Ta4Pt4SiGe3 (Cm) by r2SCAN → formation energy -0.42 eV atom⁻¹
B1 zinc oxide by SevenNet-l3i5 (machine-learned potential) → bulk elastic modulus 172 GPa [experiment: bulk modulus = 202.5 GPa (powder, 300 K, high-pressure X-ray diffraction)]
BaFeO3 (#221), Eu atom occupying a Ba lattice site (Eu_{Ba}), 1 in 7 by HSE06 → density of electronic states g(E) within roughly 0.4 eV on either side of the Fermi level 0.085 states/eV per atom, degree of spin polarisation around EF 99.95 %, net μ_spin per cell 35 Bohr magnetons, largest atomic spin magnetic moment 6.024 Bohr magnetons
Zr2Ti3N5 (Immm) by SG4 → density of electronic states g(E) within roughly 0.2 eV on either side of the Fermi level 0.425 states/eV per atom
HfO8SiTi2(010) slab (#44), 9.7 Å film by HSE06 → E_vac − E_VBM 7.89 eV
rock salt thorium monocarbide (#225) by HSE06 → computed bandgap 0.00 eV [experiment: band gap = 0 eV (a metal, no gap)]
Cd2MgO8Zn5 (#6), neutral O vacancy (V_{O}) (site 3 of 8), 32-atom cell, from the pure elements by HSE06 (remark: doubtful: it includes the strain energy of another functional's geometry) → formation enthalpy 1.81 eV
SSe5Sn2Zr (#8) by rVV10 → volume per atom 26.5 Å^3/atom
CSb2Ta2 (#166) by optB88-vdW → density of electronic states g(E) within roughly 0.2 eV on either side of the Fermi level 0.442 states/eV per atom
Au3Bi2Sb, film with its surfaces parallel to the (100) planes, about 14 Å thick ({11-20} on the underlying hexagonal axes), with Sn for the outermost Bi by PBEsol → mean NN distance 2.810 Å, z_max − z_min of the atomic positions 11.01 Å, nearest-neighbour separation between a substitutional atom and the host film 2.798 Å
C2N2PbS2 (#15), neutral C vacancy (V_{C}), 28-atom cell by r2SCAN+rVV10 → net μ_spin per cell 2 Bohr magnetons, largest atomic spin magnetic moment 0.588 Bohr magnetons
MoO3-II (P21/m), Te substituting for Mo, 1 in 8 by LDA (remark: doubtful: it includes the strain energy of another functional's geometry) → ΔE_sub 5.45 eV
CdHgTe4Zn2 (#82) by r2SCAN → volume per atom 31.5 Å^3/atom
In3AlO6 (P-6m2), neutral O vacancy (next to 4 In), 30-atom cell, from the pure elements by SevenNet-0 (machine-learned potential) → formation enthalpy 3.45 eV
Ag4Au5Pt (#123) by N12 (remark: doubtful: it includes the strain energy of another functional's geometry) → formation energy -0.04 eV atom⁻¹
In3NP2(110) slab (#36), 7.7 Å film by r2SCAN → E_vac − E_VBM 5.51 eV
ZnVO3 (Pnma) by r2SCAN → net magnetization 0.20 μB per atom
PtPu(001) slab (#63), 17.0 Å film by PBEsol → work function 3.41 eV
AuAgSn4 (C2/m), Ge substituting for Sn, 1 in 16 by r2SCAN → density of electronic states g(E) within roughly 0.4 eV on either side of the Fermi level 0.393 states/eV per atom
InNa2O4Rh (#10), Ca atom occupying a Na lattice site (Ca_{Na}) (site 1 of 2), 1 in 8 by r2SCAN → net μ_spin per cell 1 Bohr magnetons, largest atomic spin magnetic moment 0.741 Bohr magnetons
ditantalum silicide (Ta2Si) (#140), Ag atom occupying a Si lattice site (Ag_{Si}), 1 in 8 by LDA → density of electronic states g(E) within roughly 0.4 eV on either side of the Fermi level 0.615 states/eV per atom
CuSe3TlZr(110) slab (#63), 7.4 Å film by HSE06 → electron affinity (EA) 3.64 eV
NiPt6W (#123) by r2SCAN → lattice constant a 3.922 Å, lattice parameter c 7.701 Å
Cs4IrS4 (#12) by PBEsol (remark: not the ground state) → net magnetization 0.33 μB per atom